formula  symmetry  case  method  remark  result  observed
Sn2S2TeSe  Pmc21  -  r2SCAN+D3(BJ)  -  lattice parameter a 3.825 Å; b-axis length 6.567 Å; lattice parameter c 12.66 Å; mass density 5.308 g/cm3; mean distance to the closest neighbouring atom 2.658 Å  -
ordered Hg0.5Zn0.5S0.5Se0.5  P3m1, #156  -  r²SCAN  -  lattice parameter a 4.088 Å; lattice parameter c 13.49 Å; mass density 6.413 g/cm3; mean distance to the closest neighbouring atom 2.457 Å  -
IrSn4  Ccce, #68  -  r²SCAN  -  lattice parameter a 6.350 Å; b-axis length 11.61 Å; lattice parameter c 6.304 Å; mass density 9.536 g/cm3; mean distance to the closest neighbouring atom 2.761 Å; smallest first-neighbour distance of iridium 2.761 Å  -
bcc Sr  -  (111) biaxial strain, ε = -1.5%  r²SCAN  -  lattice parameter a 4.769 Å; mass density 2.683 g/cm3; mean distance to the closest neighbouring atom 4.113 Å; smallest first-neighbour distance of strontium 4.113 Å; first-shell Sr bond distance (max.) 4.182 Å; lattice strain Δd/d_0 of the (111) planes 0.357 %  unstrained Sr (γ (bcc), Im-3m): a = 4.85 Å (high-temperature phase); unstrained Sr (γ, bcc, Im-3m): density 2.52 g/cm³ (high-temperature phase, actual measurement temperature unclear)
Mo4SSe3Te4  Cm  at 2 GPa  r2SCAN+rVV10  -  lattice parameter a 27.25 Å; b-axis length 3.383 Å; lattice parameter c 5.853 Å; mass density 7.329 g/cm3; mean distance to the closest neighbouring atom 2.556 Å; smallest first-neighbour distance of sulfur 2.398 Å  -
CuZnGa2  Cmcm, #63  -  r²SCAN  -  lattice parameter a 3.820 Å; b-axis length 8.621 Å; lattice parameter c 7.434 Å; mass density 7.281 g/cm3; mean distance to the closest neighbouring atom 2.483 Å; smallest first-neighbour distance of copper 2.457 Å  -
La2GeI2  R-3m, #166  under 2 GPa pressure  rev-vdW-DF2  -  lattice parameter a 4.381 Å; lattice parameter c 31.36 Å; mass density 5.776 g/cm3; mean distance to the closest neighbouring atom 3.122 Å; smallest first-neighbour distance of iodine 3.253 Å; first-shell I bond distance (max.) 3.253 Å  La2GeI2 (R-3m) at ambient pressure: a = 4.465, c = 32.591 Å (diffraction)
C16H4Cl4N4  P-1, #2  under 1 GPa pressure  HSE06+D3  -  lattice parameter a 5.701 Å; b-axis length 6.138 Å; lattice parameter c 10.19 Å; mass density 1.917 g/cm3; mean distance to the closest neighbouring atom 1.313 Å; smallest first-neighbour distance of chlorine 1.702 Å  -
Zr3Ni4Si3Ge  Imm2, #44  (001) biaxial strain, ε = -2%  r²SCAN  -  lattice parameter a 3.786 Å; b-axis length 12.51 Å; lattice parameter c 6.490 Å; mass density 7.189 g/cm3; mean distance to the closest neighbouring atom 2.426 Å; smallest first-neighbour distance of germanium 2.370 Å  -
FeCo3Si2  C2/m, #12  under 7.5 GPa pressure  PBEsol  -  lattice parameter a 6.553 Å; b-axis length 3.898 Å; lattice parameter c 4.808 Å; mass density 7.818 g/cm3; mean distance to the closest neighbouring atom 2.287 Å; smallest first-neighbour distance of cobalt 2.230 Å  -
MnFeS2  P-4m2  -1% biaxial strain in the (001) plane  rev-vdW-DF2  not the ground state; doubtful  lattice parameter a 3.623 Å; lattice parameter c 5.120 Å; mass density 4.322 g/cm3; mean distance to the closest neighbouring atom 2.224 Å; smallest first-neighbour distance of iron 2.224 Å; first-shell Fe bond distance (max.) 2.224 Å  -
ordered Ga0.5Al0.5P0.25Sb0.75  P1, #1  -  HSE06  -  lattice parameter a 5.979 Å; b-axis length 5.979 Å; lattice parameter c 7.308 Å; mass density 4.595 g/cm3; mean distance to the closest neighbouring atom 2.495 Å  -
Cu2Cr3TaS8  R-3m  spins parallel  PBEsol  -  lattice parameter a 7.024 Å; lattice parameter c 16.41 Å; mass density 5.121 g/cm3; mean distance to the closest neighbouring atom 2.266 Å  -
Nb3FeCu  Fmmm  -1.5% biaxial strain in the (001) plane  r²SCAN  -  lattice parameter a 5.191 Å; b-axis length 8.376 Å; lattice parameter c 14.47 Å; mass density 8.408 g/cm3; mean distance to the closest neighbouring atom 2.458 Å; smallest first-neighbour distance of niobium 2.492 Å  -
Ba2CuO3  Immm, #71  (001) biaxial strain, ε = -0.8%  r²SCAN  -  lattice parameter a 3.766 Å; b-axis length 4.084 Å; lattice parameter c 13.15 Å; mass density 6.341 g/cm3; mean distance to the closest neighbouring atom 2.200 Å; smallest first-neighbour distance of copper 1.929 Å  -
CaMg5As4  P-3m1, #164  (0001) biaxial strain, ε = -1%  HSE06  -  lattice parameter a 4.261 Å; lattice parameter c 13.91 Å; mass density 3.503 g/cm3; mean distance to the closest neighbouring atom 2.677 Å; smallest first-neighbour distance of calcium 3.054 Å; first-shell Ca bond distance (max.) 3.054 Å  -